Computed values

Formula	Space group	Case	experiment	Method	Remark	Result
K₂CuP	Cmcm	-	-	HSE06	-	calculated maximum bandgap in the neighbourhood of the Fermi energy 1.896 eV; calculated HOMO-LUMO gap 1.896 eV
FrAsH	C2/m	neutral missing hydrogen atom (v_{H}), 36-atom supercell	-	HSE06	doubtful	calculated maximum bandgap in the neighbourhood of the Fermi energy 0.700 eV
In₂Ga₃Al₃N₈	R3m	-	-	HSE06	-	calculated maximum bandgap in the neighbourhood of the Fermi energy 2.779 eV; calculated HOMO-LUMO gap 2.779 eV
strontium hydride fluoride	P4/nmm	fluorine-site oxygen (O_{F}), substituted fraction x = 1/8	-	HSE06	-	calculated maximum bandgap in the neighbourhood of the Fermi energy 3.106 eV; calculated HOMO-LUMO gap 0.649 eV; total spin moment per cell 1 Bohr magnetons; largest on-site spin moment 0.244 Bohr magnetons
germanium(IV) oxide	Ima2	germanium-site bismuth (Bi_{Ge}), substituted fraction x = 1/12	undoped GeO2 (rutile, P42/mnm): band gap = 4.6 eV (single crystal, spectroscopic ellipsometry)	r2SCAN+rVV10	-	calculated maximum bandgap in the neighbourhood of the Fermi energy 2.595 eV; calculated HOMO-LUMO gap 1.025 eV
Cd₄Se₃Te	Pc	tellurium-site bismuth (Bi_{Te}), substituted fraction x = 1/4	-	LC-ωPBE	doubtful: a hybrid seldom loses a moment, so this one has probably kept a false state from its start	calculated maximum bandgap in the neighbourhood of the Fermi energy 1.981 eV; calculated HOMO-LUMO gap 0.000 eV; total spin moment per cell 0.000 Bohr magnetons; largest on-site spin moment 0.000 Bohr magnetons
Li2BaSiSSe3	Cm	-	-	GLLB-SC	-	calculated maximum bandgap in the neighbourhood of the Fermi energy 3.928 eV; calculated HOMO-LUMO gap 3.928 eV
AuGaSe2	P42/m	P substituting for Se, 1 in 16	-	PBEsol	doubtful: it relaxed to a cell whose proportions differ from the given one's by over 8%	calculated maximum bandgap in the neighbourhood of the Fermi energy 1.262 eV; calculated HOMO-LUMO gap 0.432 eV
YSc₃In₂N₆	C2	neutral missing scandium atom (v_{Sc}) (site 2 of 3), 36-atom supercell	-	HSE06	-	calculated maximum bandgap in the neighbourhood of the Fermi energy 1.361 eV; calculated HOMO-LUMO gap 0.000 eV; total spin moment per cell 2.999 Bohr magnetons; largest on-site spin moment 0.413 Bohr magnetons
Cs₂NiP₂S₆	P2₁/c	cesium-site barium (Ba_{Cs}), substituted fraction x = 1/8	-	r2SCAN+rVV10	-	calculated maximum bandgap in the neighbourhood of the Fermi energy 1.017 eV; calculated HOMO-LUMO gap 0.000 eV
Ca₃Zr₃Te₃SO₁₇	P1	-	-	vdW-DF3-opt1	-	calculated maximum bandgap in the neighbourhood of the Fermi energy 1.820 eV; calculated HOMO-LUMO gap 1.820 eV
TeO3	P6322	neutral O vacancy, 48-atom cell	undoped TeO3 (VF3-type rhombohedral (phase I, beta-TeO3), R-3c): band gap = 3.25 eV (powder)	HSE06	-	calculated maximum bandgap in the neighbourhood of the Fermi energy 1.129 eV; calculated HOMO-LUMO gap 1.129 eV
MgCd₅S₂Te₄	Cm	neutral magnesium self-interstitial (Mgᵢ), 24-atom supercell	-	HSE06	-	calculated maximum bandgap in the neighbourhood of the Fermi energy 1.168 eV; calculated HOMO-LUMO gap 1.168 eV
H₂CuSe₂O₆	P2₁/c	-	-	PBE0	not the ground state; doubtful	calculated maximum bandgap in the neighbourhood of the Fermi energy 4.396 eV
ZrNbO₄F	P222₁	oxygen-site sulfur (S_{O}) (next to 1 Nb), substituted fraction x = 1/16	-	HSE06	-	calculated maximum bandgap in the neighbourhood of the Fermi energy 3.196 eV; calculated HOMO-LUMO gap 3.196 eV
CaSc₂MoO₆	R3	oxygen-site nitrogen (N_{O}) (4-fold site), substituted fraction x = 1/24	-	HSE06	doubtful	calculated maximum bandgap in the neighbourhood of the Fermi energy 1.954 eV